* AlMg₃ (space group Fmmm): PET-MAD-S 1.6 (machine-learned potential) volume 20.6 Å³ per atom
* Au₂Si₂Y (space group I4/mmm), aluminum at the silicon position (AlSi), 1 in 10: DFT (PBEsol) density of states within about 0.4 eV of the Fermi level 0.263 states/eV per atom
* RbYIn2Cl6 (space group R3), neutral H interstitial, 30-atom cell: SCAN+rVV10 net spin moment of the cell 1 μB, largest spin moment on one atom 0.254 μB
* Li2MnBr2Cl2 (space group Pmm2): MACE-MPA-0 (machine-learned potential) formation energy -1.50 eV per atom
* Cd₂SeTe (space group Pmc2₁), antimony at the selenium position (SbSe), 1 in 8: DFT (r2SCAN) net spin moment of the cell 1 μB, largest spin moment on one atom 0.291 μB
* D022 tantalum trialuminide, tungsten at the tantalum position (WTa), 1 in 9: DFT (LDA) (remark: doubtful: it includes the strain energy of another functional's geometry) substitution energy 0.76 eV
* silver(III) oxide (Ag₂O₃) (space group Fdd2), bismuth at the silver position (BiAg), 1 in 12: hybrid DFT (HSE06) theoretical widest gap near the Fermi level 0.952 eV, theoretical gap between filled and empty levels 0.372 eV
* silver tricyanomethanide (AgC₄N₃) (space group Ima2): HISS theoretical band gap 5.29 eV
* Bi₂In₄Li₂S₃Se (space group C2): DFT (r2SCAN) (remark: doubtful) density of states within about 0.4 eV of the Fermi level 0.095 states/eV per atom
* TaMo3Se4S2Te2 (space group Cm): rev-vdW-DF2 (remark: doubtful: it includes the strain energy of another functional's geometry) energy of mixing from TaMo3Se6Te2 and TaMo3S6Te2 in the Cm structure 0.985 meV/atom
* Ge₈S₃Se₃Te₂ (space group Cm): r²SCAN+rVV10 lattice constant a 9.148 Å, lattice constant b 7.639 Å, lattice constant c 11.02 Å
* Co₃GaSc₂ (space group R3̄m), erbium at the scandium position (ErSc), 1 in 8: TASK largest spin moment on one atom 2.666 μB
* In3Ga3B2As8 (space group Pm), Mg substituting for In (site 1 of 3), 1 in 6: DFT (PBEsol) (remark: doubtful) substitution energy -0.36 eV
* Au₂BiRb₄Sb (space group Amm2), neutral antimony vacancy (VSb), 32-atom cell: DFT (PBEsol) (remark: doubtful: the moment doesn't fit the electron count, so bands are partly filled on this k-mesh) net spin moment of the cell 0.708 μB, largest spin moment on one atom 0.024 μB
* HfTi2C2 (space group R-3m), (11-20) surface, 4.7 Å film: SOGGA work function 3.32 eV
* nickel(II) telluride (NiTe) (space group I4/m): PET-OMat-S (machine-learned potential) volume 20.3 Å³ per atom; vs measured: NiTe (P63/mmc): volume 18.45 Å³/atom (diffraction)
* FeIr3 (space group P4/mmm), W substituting for Fe, 1 in 8: hybrid DFT (HSE06) (remark: doubtful) substitution energy -1.88 eV
* Ga₂SeTe (space group C2/m): MS0 theoretical smallest direct gap 0.937 eV; vs measured: GaTe0.5Se0.5 (alloy, monoclinic, C2/m): band gap 1.8 eV (nanostructure, photoluminescence)
* 2H-niobium diselenide, palladium at the niobium position (PdNb), 1 in 8: GFN1-xTB (tight binding) (remark: doubtful: it relaxed to a cell whose proportions differ from the given one's by over 8%) density of states within about 0.4 eV of the Fermi level 0.797 states/eV per atom
* C₄FeMn₃ (space group Pmm2): DFT (LDA) magnetic moment 0.48 μB per atom
* Y3SnTe2 (space group C2/c), I substituting for Te (site 2 of 2), 1 in 12: DFT (r2SCAN) substitution energy 1.27 eV
* Cd₅Se₆Zn (space group P1), indium at the cadmium position (InCd) (site 1 of 5), 1 in 10: vdW-DF2 (remark: doubtful: it includes the strain energy of another functional's geometry) substitution energy 0.59 eV
* Ca₃Cu₇MgZn (space group R3m): MACE-MPA-0 (machine-learned potential) transverse speed of sound in a polycrystal 2.152 km/s, elastic Debye temperature 276.6 K
* HfSn3SSe7 (space group P3m1): ωB97X theoretical widest gap near the Fermi level 5.656 eV, theoretical gap between filled and empty levels 5.656 eV
* LaNiSiN (space group P4/nmm), C substituting for N, 1 in 8: hybrid DFT (HSE06) density of states within about 0.4 eV of the Fermi level 0.342 states/eV per atom
* chalcopyrite magnesium silicon arsenide (space group I4̄2d), gold at the magnesium position (AuMg), 1 in 16: sX-LDA theoretical widest gap near the Fermi level 0.971 eV, net spin moment of the cell 1 μB, largest spin moment on one atom 0.122 μB; vs measured: undoped MgSiAs2 (I-42d): band gap 1.83 eV
* Co₄Ni (space group I4/m): EAM (force field) volume 11.1 Å³ per atom
* AuCaGaIn (space group C2/m), (1 0 0) face, 10.4 Å film: DFT (r2SCAN) (remark: doubtful) density of states within about 0.2 eV of the Fermi level 0.357 states/eV per atom
* NbW2AlN4 (space group Pm), neutral N vacancy (site 1 of 4), 32-atom cell: DFT (r2SCAN) mean outward shift of the defect site's first shell of neighbours 0.046 Å, largest shift of a host atom 0.305 Å
* Bi₂HfV₃ (space group Cmcm): DFT (r2SCAN) (remark: doubtful) density of states within about 0.4 eV of the Fermi level 0.463 states/eV per atom, spin polarisation near the Fermi level -54.10 %, largest spin moment on one atom 1.834 μB
* Ag₅Se₄Sr (space group Immm), (1 0 0) face, 8.4 Å film: DFT (r2SCAN) surface energy 0.43 J/m²
* LaN₂OTa (space group Fmmm): hybrid DFT (HSE06) theoretical band gap 1.64 eV; vs measured: LaN2OTa (phase not stated): optical gap 2.0 eV (powder, diffuse reflectance onset)